When eulytine (bismuth orthosilicate) is calculated with rSCAN (remark: doubtful: it includes the strain energy of another functional's geometry), the formation enthalpy is -2.24 eV/atom.
We ran PET-OMat-S (machine-learned potential) on MoCoSi (Pnma) and found that its formation enthalpy is -0.50 eV/atom.
When Ba2AuSe (Pmmn, orthorhombic) is calculated with DFT (LDA) (remark: doubtful: it includes the strain energy of another functional's geometry), the formation enthalpy is -1.32 eV/atom.
When Zr4Se2Te3S3 (Cm, monoclinic) is calculated with optB88-vdW (remark: doubtful: it includes the strain energy of another functional's geometry), the formation enthalpy is -1.34 eV/atom.
We ran TM on CsNa2TaS4 (I-42m) (remark: doubtful: it includes the strain energy of another functional's geometry) and found that its formation enthalpy is -1.23 eV/atom.
When NiCu2Sn4 (C2/m, monoclinic) is calculated with DFT-HSE06 (remark: doubtful: it includes the strain energy of another functional's geometry), the formation enthalpy is -0.09 eV/atom.
When Ba2C2Cl (C2/c, monoclinic) is calculated with DFT-r2SCAN, the formation enthalpy is -1.04 eV/atom.
We ran DFT-PBEsol on CsGaSe2 (C2/c, monoclinic) and found that its formation enthalpy is -0.97 eV/atom.
We ran DFT-PBEsol on Zr2Ta2MoC5 (Imm2, orthorhombic) and found that its formation enthalpy is -0.64 eV/atom.
We ran DFT-r2SCAN on TaRuFeAl (F-43m) and found that its formation enthalpy is -0.53 eV/atom.
We ran DFT-PBEsol on Cd5SSe4 (I-4) and found that its formation enthalpy is -0.58 eV/atom.
When TaTi3Cu6Ga2 (Cm, monoclinic) is calculated with PET-OMat-S (machine-learned potential), the formation enthalpy is -0.06 eV/atom.
We ran mBEEF on TiCo (Cmcm, orthorhombic) (remark: doubtful: it includes the strain energy of another functional's geometry) and found that its formation enthalpy is -0.41 eV/atom. As measured, TiCo (Pm-3m) has a formation enthalpy of -82.6 kJ/mol (298 K, direct synthesis calorimetry).
We ran PET-OMat-S (machine-learned potential) on IrPtPd4Ge8 (P-1, triclinic) and found that its formation enthalpy is -0.34 eV/atom.
When CuNbSe3 (R-3, rhombohedral) is calculated with DFT (LDA) (remark: doubtful: it includes the strain energy of another functional's geometry), the formation enthalpy is -0.46 eV/atom.
We ran r2SCAN+D3(BJ)+SOC on Al3B2As5 (Imm2) (remark: doubtful: it includes the strain energy of another functional's geometry) and found that its formation enthalpy is -0.24 eV/atom.
When VNbO4 (Pmma) is calculated with DFT-HSE06, the formation enthalpy is -2.67 eV/atom.
When TiPt2Zn2 (C2/m, monoclinic) is calculated with DFT-r2SCAN, the formation enthalpy is -0.68 eV/atom.
We ran DFT-HSE06 on Cd2ZnSSe2 (Cmc21) and found that its formation enthalpy is -0.81 eV/atom.
When PdNb2Se3S3 (Cm, monoclinic) is calculated with HSE06+D3(BJ) (remark: doubtful: it includes the strain energy of another functional's geometry), the formation enthalpy is -0.92 eV/atom.
When Al2Ga3P2As3 (Cm, monoclinic) is calculated with mBEEF (remark: doubtful: it includes the strain energy of another functional's geometry), the formation enthalpy is -0.54 eV/atom.
We ran DFT-r2SCAN on MgY4In3 (I4/mmm, tetragonal) and found that its formation enthalpy is -0.54 eV/atom.
We ran DFT-HSE06 on Sr3Au2Ga4 (C2/m, monoclinic) (remark: doubtful: it includes the strain energy of another functional's geometry) and found that its formation enthalpy is -0.59 eV/atom.
We ran DFT-PBEsol on In2SnO5 (Cmcm, orthorhombic) and found that its formation enthalpy is -1.63 eV/atom.